Simulation summary

PBE predicts that ordered Mg0.75Zn0.25O (Cmmm, #65) has a formation energy of -2.34 eV per atom. SevenNet-0 (machine-learned potential) predicts that a freestanding sheet of hexagonal GaTe (P6_3/mmc, #194) (1 ML) (remark: doubtful: it includes the strain energy of another functional's geometry) has a formation energy of -0.39 eV per atom. MACE-MPA-0 (machine-learned potential) predicts that ordered W0.6Mo0.4Si2 (Fmmm, #69) has a formation energy of -0.42 eV per atom. PBEsol gives Mn3CuAs2 (P4mm) a formation energy of -0.14 eV per atom. PW91 gives ZrVCoSi2 (I-4m2, #119) (remark: doubtful: it includes the strain energy of another functional's geometry) a formation energy of -0.55 eV per atom. PBE+D3(BJ) predicts that ReMoS2Se2 (C2/m, #12) has a formation energy of -0.57 eV per atom. PBE+D3(BJ) predicts that a sheet of WMoSe3Te (P2/m) (1 layer) has a formation energy of -0.38 eV per atom. PET-OMat-S (machine-learned potential) gives A15 Nb3Pb a formation energy of 0.11 eV per atom. In experiments on it, the formation enthalpy is -41.6 kJ/mol, or -0.1078 eV/atom (high-temperature direct synthesis calorimetry). LDA predicts that In3Sb (Pmm2, #25) has a formation energy of 0.04 eV per atom. PBEsol predicts that LiAg2NbS4 (P-42m) has a formation energy of -0.70 eV per atom. rSCAN gives SrPbZrTiO6 (Pmm2, #25) (remark: doubtful: it includes the strain energy of another functional's geometry) a formation energy of -3.11 eV per atom. PBE+D3(BJ) gives NbWSn2S8 (Cm, #8) a formation energy of -0.53 eV per atom. PBE+D2 gives w-BN (P63mc) (remark: doubtful: it includes the strain energy of another functional's geometry) a formation energy of -1.27 eV per atom. Experiment gives BN (P63mc) a formation enthalpy of -263.2 kJ/mol (powder, 298.15 K, fluorine bomb calorimetry). LDA gives FeB-type HfSi (Pnma, #62) (remark: doubtful: it includes the strain energy of another functional's geometry) a formation energy of -0.89 eV per atom. Measurements on HfSi (Pnma) find a formation enthalpy of -142 kJ/mol (298 K). MACE-MPA-0 (machine-learned potential) predicts that baddeleyite-type TiO2 (P2_1/c, #14) has a formation energy of -3.13 eV per atom. In the lab, TiO2 (rutile, P42/mnm) shows a formation enthalpy of -944.6 kJ/mol (298 K). PBEsol predicts that Ir2Cu (I4/mcm, #140) has a formation energy of 0.43 eV per atom. PBE gives B20 NiSi (P2_13, #198) (remark: doubtful: it includes the strain energy of another functional's geometry) a formation energy of -0.38 eV per atom. When NiSi (Pnma) is measured, the formation enthalpy is -85.3 kJ/mol (298 K). r2SCAN gives CdAs2 (I4122) a formation energy of -0.15 eV per atom. Experimentally, it has a formation enthalpy of -4.2 kcal/mol (298 K). PBE gives CuInSnGeO6 (R3, #146) a formation energy of -1.32 eV per atom. SevenNet-0 (machine-learned potential) gives Cd3In2SiO8 (Cm) a formation energy of -1.55 eV per atom. LDA gives Cs2PdCl6 (Fm-3m, #225) a formation energy of -1.57 eV per atom. r2SCAN+D3(BJ) gives a freestanding sheet of 1T-TaS2 (1 ML) a formation energy of -1.15 eV per atom. LAK gives TaNbRe2Si8 (P-1) (remark: doubtful: it includes the strain energy of another functional's geometry) a formation energy of -0.31 eV per atom. WC predicts that Ga5P4As (Cm) (remark: doubtful: it includes the strain energy of another functional's geometry) has a formation energy of -0.37 eV per atom.